Computed values

When unstrained CuNb13O33 (C2/m) is measured, the volume is 14.04 Å³/atom (294 K, diffraction). DFT (PBEsol) gives CuNb13O33 (No. 12) (+3% equibiaxial strain in (100)) an atomic volume of 14.6 Å³/atom.
SCAN+rVV10 predicts that FePt6Ni (P4/mmm) (-1% biaxial strain in the (001) plane) has a DOS within ~0.2 eV of E_F of 0.797 states/eV per atom and a maximum local spin moment of 3.485 μB.
mBEEF predicts that F6NO2P (No. 12) has a calculated band-gap energy of 3.77 eV.
PET-OMat-S (machine-learned potential) predicts that Ag2S3SeSnSr (No. 1) has a frequency of the lowest Γ-point optical mode (negative values denote imaginary frequencies) of 38.05 1/cm.
DFT (LDA) predicts that NbSe5W (No. 11) has a DOS within ~0.4 eV of E_F of 0.232 states/eV per atom.
PBEsol+DMFT gives CoGeY (No. 194) a maximum long-time d-shell magnetic moment in the paramagnetic phase of 0.313 μB, a maximum instantaneous local moment of a d shell of 1.472 μB and a quasiparticle mass renormalisation of 1.395.
SG4 predicts that BaPd2Sb2 (I4/mmm) has an atomic volume of 24.0 Å³/atom.
MS2 gives InMnPt6 (No. 123) a DOS within ~0.2 eV of E_F of 0.764 states/eV per atom, a spin polarisation in the vicinity of the Fermi level of 16.01 % and a maximum local spin moment of 3.892 μB.